ZrTaAlC (P63mc) by BEEF-vdW → atomic volume 15.7 Å^3/atom
Sr₂MnSeO₆ (I4/m, no. 87) by r2SCAN (remark: not the ground state) → atomic volume 11.8 Å^3/atom
Ba4MgSe5 (R-3m) by SevenNet-l3i5 (machine-learned potential) → atomic volume 33.4 Å^3/atom
half-Heusler TiPtGe (F-43m) by PBEsol → atomic volume 17.2 Å^3/atom
gallium niobate (C2/m, no. 12), +0.75% (001) biaxial strain by r²SCAN+D3(BJ)-ATM → atomic volume 12.5 Å^3/atom; vs lab value: unstrained GaNbO4 (C2): volume 12.59 Å³/atom (diffraction)
2H-tin disulfide (P3̄m1, no. 164), +1.6% [112̄0] uniaxial strain by rev-vdW-DF2 → atomic volume 23.2 Å^3/atom
CaMoB₄ (P6/mmm, no. 191) by optB88-vdW → atomic volume 10.1 Å^3/atom
SiP (R-3m), +1% biaxial strain in the (0001) plane by r²SCAN+rVV10 → atomic volume 20.7 Å^3/atom; vs lab value: unstrained SiP (Cmc21): volume 20.64 Å³/atom (293 K, diffraction)